Simulation summary

BiBaLi (11-20) in P6_3/mmc, 12.4 Å film | revTPSS | computed direct band gap: 0.414 eV
Ge2STe (110) in P2_1/m, 13.1 Å film | HSEsol+SOC | computed direct band gap: 1.178 eV
Zr2HfS6 in P-31m, freestanding sheet, 1 layer | HLE17 | computed direct band gap: 1.944 eV
Sc2BiSbTe6 in Cm, sheet, 2 layers | HSEsol | computed direct band gap: 1.449 eV
LaYO3 in P6/mmm, (10-11) surface, 8.1 Å film | HSE12 | computed direct band gap: 4.117 eV
BZO (11-20) in R-3c, 8.9 Å film | HISS | computed direct band gap: 5.811 eV [experiment: bulk BaZrO3 (cubic perovskite, Pm-3m): smallest direct gap = 4.86 eV (UV-visible transmittance)]
Bi2Se2Te in Immm | HISS+SOC | computed direct band gap: 0.570 eV [experiment: Bi2Se2Te (alloy, R-3m): band gap = 0.25 eV (ARPES at 10-80 K)]
RuSeTe in P21/c, (100) surface, 12.3 Å film | r²SCAN | computed direct band gap: 0.717 eV
K2PbSeTe in P21/m, (010) surface, 6.8 Å film | HSE06 | computed direct band gap: 2.548 eV
ZnCd5O6 (010) in C2/m, 4.9 Å film | HISS | computed direct band gap: 0.804 eV
Al3InP3As in Cm | N12-SX | computed direct band gap: 2.603 eV
CuInS2 in R3m, (11-20) surface, 9.7 Å film | HSE06 | computed direct band gap: 0.975 eV [experiment: bulk CuInS2 (I-42d): band gap = 1.53 eV (bulk)]
Ga4GeSb2Te in I-42m, (100) surface, 9.0 Å film | HSE06 | computed direct band gap: 0.543 eV
Ga2SiSe (110) in I-42d, 6.0 Å film | HISS | computed direct band gap: 1.058 eV
FrRbCu2Te2 in Cm, (010) surface, 4.3 Å film | HSE06 | computed direct band gap: 2.404 eV
VZn2AcN4 (100) in I-42m, 8.0 Å film | HSE06 | computed direct band gap: 1.529 eV
MoWS2Te2 in P2/m, freestanding sheet, 3 layers | HISS | computed direct band gap: 1.831 eV
SrMgSn in Pnma, (001) surface, 4.4 Å film | HSE06 | computed direct band gap: 1.013 eV
Hg2Cd2SSe3 (11-20) in P3m1, 10.7 Å film | MS-PBEl | computed direct band gap: 1.133 eV
Tl2ZrBr6, (001) film, about 12 Å thick (on the ordered crystal's own axes) | HSE06 | computed direct band gap: 3.593 eV
AlInPSb (11-20) in P3m1, 8.5 Å film | HSE06 | computed direct band gap: 1.865 eV
Bi3GaO6 in P21/c, (001) surface, 8.1 Å film | HSE06 | computed direct band gap: 3.609 eV
SnAg2Se2Te (010) in Cmc2_1, 11.3 Å film | HSE06 | computed direct band gap: 1.392 eV
wolframite-type magnesium molybdate in P2/c | HISS | computed direct band gap: 4.822 eV [experiment: MgMoO4 (C2/m): optical gap = 4.97 eV (the energy at which the edge's Urbach tails converge, from 100 to 500 K, by optical absorption, on a single crystal)]
yttrium disulfide in P2_1/c | TM | computed direct band gap: 1.063 eV
lutetium pyrogermanate (110) in C2/m, 10.7 Å film | HSE06 | computed direct band gap: 5.321 eV
InBiS3 (001) in Pnma, 19.5 Å film | HISS | computed direct band gap: 2.903 eV [experiment: InBiS3 (Pnma): band gap = 1.3 eV (film, 500 nm, optical absorption)]
Bi2Zn2Ca (10-11) in P-3m1, 10.4 Å film | HSE06 | computed direct band gap: 0.932 eV
BiSn3LiTe5, (11-20) slab, about 9 Å thick (on the ordered crystal's own axes), with Pb for the outermost Sn | HSE06 | computed direct band gap: 0.925 eV
SnGeSe2 in P21/m, sheet, 2 layers | HSE06 | computed direct band gap: 1.773 eV
uranyl metaborate in C2/c | HSE12s | computed direct band gap: 5.418 eV
SnFBr in P21/m, sheet, 1 layer | HSEsol | computed direct band gap: 3.818 eV